Simulation summary

Q: What does r2SCAN+rVV10 give for RbCaBr3 (Pnma)?
A: The electron mass (along a) is 0.34 m_e, the electron mass (along b) is 0.37 m_e and the electron mass (along c) is 0.37 m_e.

Q: What does r2SCAN give for Sr3CaRh (C2/m)?
A: The resistivity times mean free path along worst axis is 37.2 ×10⁻¹⁶ Ω m².

Q: What does HSE06 give for LaAsO3 (R-3m)?
A: The calculated least direct gap is 5.38 eV and the calculated band gap with spin-orbit coupling is 5.28 eV.

Task: estimate the r2SCAN result for MgRhPt3 (Cmcm).
Answer: unscreened plasma energy of free electrons 4.21 eV, least unscreened plasma energy over polarisations 2.84 eV, plasmonic quality −ε1/ε2 at 633 nm 0.41, sunlight absorbed by an opaque piece 30 %, daylight through a 10 nm film 15 % and width of hyperbolic range 0.00 eV

Task: estimate the r2SCAN+rVV10 result for AuGeTe4 (C2/m).
Answer: band centre from the Fermi level (filled shells, Te 5s) -11.55 eV, electrons per atom (filled shells, Te 5p) 4.1 and band centre from the Fermi level (filled shells, Te 5p) -3.33 eV

Task: estimate the r2SCAN result for SrAl3 (Pmmn).
Answer: states at the Fermi level 0.34 per eV per atom

Q: What does r2SCAN give for LaWB4 (Pbam)?
A: The shear modulus is 177 GPa, the Young's modulus is 411 GPa, the Poisson ratio is 0.16, the density is 8.74 g/cm³, the hydrostatic bulk modulus is 202 GPa and the universal anisotropy index is 0.15.

Q: What does r2SCAN give for ordered Rb0.5K1.5CdPb (Pm)?
A: The mean Bader basin volume (Rb) is 33.8 Å³, the mean Bader basin volume (K) is 27.2 Å³, the mean Bader basin volume (Cd) is 41.7 Å³ and the mean Bader basin volume (Pb) is 60.2 Å³.

Task: estimate the r2SCAN result for CaMgSi (P4/nmm).
Answer: volume 23 Å³/atom
When CaMgSi (Pnma) is measured, the volume is 22.68 Å³/atom (100 K, diffraction).

Task: estimate the r2SCAN+U+rVV10 result for K2VBr2Cl4 (I4/m).
Answer: field gradient Vzz (Cl) 10.6 ×10²¹ V/m², field gradient's asymmetry (Cl) 0.02, quadrupole coupling size (Cl) 20.9 MHz and highest NQR line (Cl) 10.4 MHz

Task: estimate the r2SCAN result for Sc2Zn17 (R-3m).
Answer: colour CIELAB (L*) 80, colour CIELAB (a*) 1, colour CIELAB (b*) -5 and colour CIELAB (C*) 5

Task: estimate the r2SCAN+rVV10 result for Ba2RhAs (Amm2).
Answer: nearest neighbours (Rh–As) 2.51 Å, nearest neighbours (Ba–Rh) 3.10 Å and nearest neighbours (Ba–As) 3.15 Å

Task: estimate the HSE06 result for CrV2S4 (C2/m).
Answer: calculated band gap 0.9 eV

Task: estimate the r2SCAN+rVV10 result for C13H7Cl3O3 (P-1).
Answer: elastic constant (C44) 10.7 GPa, elastic constant (C55) 7.9 GPa, elastic constant (C66) 7.8 GPa, elastic constant (C14) -0.1 GPa, elastic constant (C15) 1.2 GPa and elastic constant (C16) -3.3 GPa

Task: estimate the r2SCAN result for Sc2NiAl (P4/mmm).
Answer: states at the Fermi level 0.55 per eV per atom

Q: What does r2SCAN give for ZrVO4F (C2/m)?
A: The elastic constant (C11) is 216 GPa, the elastic constant (C12) is 67.8 GPa, the elastic constant (C13) is 117 GPa, the elastic constant (C22) is 252 GPa, the elastic constant (C23) is 63.2 GPa and the elastic constant (C33) is 224 GPa.

Q: What does r2SCAN+rVV10 give for GaSnON (Pca2_1)?
A: The hole mass (along b) is 0.30 m_e, the hole mass (along a) is 2.3 m_e and the hole mass (along c) is 2.9 m_e.

Task: estimate the r2SCAN+U result for Mg14NiFeO16 (Pmmm).
Answer: bulk over shear modulus 1.35, longitudinal sound speed 9.26 km/s, transverse sound speed 5.65 km/s, mean sound speed 6.24 km/s, Debye temperature 883 K and minimum lattice thermal conductivity 2.6 W/(m K)

Task: estimate the r2SCAN+rVV10 result for FrK2At3 (P-3m1).
Answer: electron density of states mass 0.28 m_e, effective density of conduction states at 300 K 3.6e+18 per cm³, distance to the next conduction band 1.36 eV, hole mass 2.4 m_e, hole density of states mass 2.6 m_e and effective density of valence states at 300 K 1e+20 per cm³

Task: estimate the r2SCAN result for Sc2Ti3TaN6 (C2/m).
Answer: bulk modulus 276 GPa

Task: estimate the r2SCAN result for HfPd2Ag (P4/mmm).
Answer: energy of formation -0.6 eV/atom

Q: What does r2SCAN give for Rh2SiBi (Pmc2_1)?
A: The elastic constant (C44) is 70.9 GPa, the elastic constant (C55) is 89.0 GPa and the elastic constant (C66) is 67.6 GPa.

Task: estimate the r2SCAN result for Ca2AgWO6 (P1).
Answer: electron mass (at 17° from b) 1.7 m_e, electron mass (at 19° from a) 5.0 m_e and electron mass (at 7° from the normal to the ab plane) 40 m_e

Task: estimate the r2SCAN result for ScMnRu2 (P4/mmm).
Answer: permittivity at 633 nm (ε1) -1.7 and permittivity at 633 nm (ε2) 19